- MnIrB2P2 (P1), at 6 GPa: PET-OMat-S (machine-learned potential) (remark: doubtful: this method may have relaxed the cell to another structure than the given one) mean atomic volume 11 Å^3/atom
- HfMn6SiP3 (P-6m2, No. 187): PBE mean atomic volume 12 Å^3/atom
- La2HfN2S2 (P-6m2): PBE mean atomic volume 20 Å^3/atom
- Pb3Sn3STe5 (Pmmm, No. 47), uniaxial strain ∥ [001]: -0.75%: PBE mean atomic volume 33 Å^3/atom
- In3Na5O4 (C2/m, No. 12): PBE mean atomic volume 19 Å^3/atom
- calcite-type SrCO3, uniaxial strain ∥ [1-100]: +1.5%: SevenNet-l3i5+D3(BJ) (machine-learned potential) mean atomic volume 15 Å^3/atom [experimental value: unstrained SrCO3 (Pnma): volume 12.95 Å³/atom (diffraction)]
- LiAlSbNbO6 (Pm, No. 6): PBEsol mean atomic volume 12 Å^3/atom
- Sn2Si3 (Cm): GFN1-xTB (tight binding) mean atomic volume 26 Å^3/atom
- ZrNbCSi (R3m, No. 160): PET-OMat-S (machine-learned potential) mean atomic volume 15 Å^3/atom
- CaCrSi (P63/mmc, No. 194): PBE mean atomic volume 22 Å^3/atom
- TaNb2VO10 (Amm2), -1% biaxial strain in the (100) plane: PET-OMat-S (machine-learned potential) mean atomic volume 17 Å^3/atom
- NiZrP2 (P4/nmm, No. 129): PBEsol mean atomic volume 14 Å^3/atom
- Li3Al2 (R-3m, No. 166): MACE-MPA-0 (machine-learned potential) mean atomic volume 16 Å^3/atom
- LiPTeO6 (Imma, No. 74): r²SCAN mean atomic volume 12 Å^3/atom
- BaMnF4 (Cmc21, No. 36), spin-restricted: r²SCAN mean atomic volume 14 Å^3/atom [experimental value: BaMnF4 (Cmc21): volume 16.13 Å³/atom (296 K, diffraction)]
- YGe3 (Cmcm, No. 63), under biaxial strain of -2% in the (001) plane: PBEsol mean atomic volume 20 Å^3/atom
- Cd5HgSe3Te3 (Cm), +0.5% uniaxial strain along [100]: LDA mean atomic volume 31 Å^3/atom
- ordered Mg0.5Cd0.5S (R-3m, No. 166), uniaxial strain ∥ [11-20]: -2.4%: SevenNet-l3i5 (machine-learned potential) mean atomic volume 19 Å^3/atom
- B2 ScRu, under biaxial strain of +3% in the (111) plane: PET-OMAD-S (machine-learned potential) mean atomic volume 16 Å^3/atom [experimental value: unstrained ScRu (Pm-3m): volume 16.43 Å³/atom (diffraction)]
- ZrNb3Si2Ge2 (Pmm2, No. 25), under biaxial strain of +1.6% in the (001) plane: PBEsol mean atomic volume 17 Å^3/atom
- NbC (F-43m, No. 216): PBEsol mean atomic volume 14 Å^3/atom [experimental value: NbC (Fm-3m): volume 11.16 Å³/atom (diffraction)]
- Nb2Cd3P4 (P-43m): r²SCAN mean atomic volume 22 Å^3/atom
- Zr2CN (C2/m, No. 12), under biaxial strain of +1.2% in the (001) plane: AM05 mean atomic volume 13 Å^3/atom
- half-Heusler TiPtGe, under biaxial strain of -1% in the (111) plane: r²SCAN mean atomic volume 17 Å^3/atom